Hf2Ti2CN3 in Pmmm, on the lattice of Hf2Zr2CN3 | rev-vdW-DF2 | calculated E_gap 0.00 eV
R-niobium pentoxide in No. 12, uniaxial [001] strain of -1% | PET-OMat-S (machine-learned potential) | lowest ω_opt(Γ) (< 0 if imaginary) 115.2 cm^-1
InGaPAs in Pmm2, -2.4% uniaxial strain along [001] | DFT-PBEsol | strain energy per atom 2.962 meV per atom | applied uniaxial stress (σ > 0 for tension) -1.530 GPa
SnTiO3 in P21/m, +2.4% biaxial strain in the (010) plane | LDA+U | calculated E_gap 2.40 eV; vs lab value: unstrained SnTiO3 (R-3): band gap = 1.82 eV (powder, diffuse reflectance)
Al3 B1 N2 P2 in No. 156 | DFT-PBEsol (remark: without LO-TO splitting) | ω_max(Γ) 865 cm^-1
scandium gallium aluminum nitride (Sc2GaAlN4) in No. 12, at a pressure of 2 GPa | PBEsol on HSE06 bands + spin-orbit coupling | mean mobility of electrons over crystal directions at 300 K 368.6 cm²/(V s) | directionally averaged hole mobility at 300 K 183.3 cm²/(V s)
Ag1 Cu1 Mg1 Sn1 Te4 in No. 82, uniaxial [001] strain of +2% | DFT-r2SCAN | volume 31.9 Å³/atom
barium thallium tantalum oxide (Ba2TlTaO6) in No. 225 | DFT-r2SCAN (remark: without LO-TO splitting) | ω_max(Γ) 811 cm^-1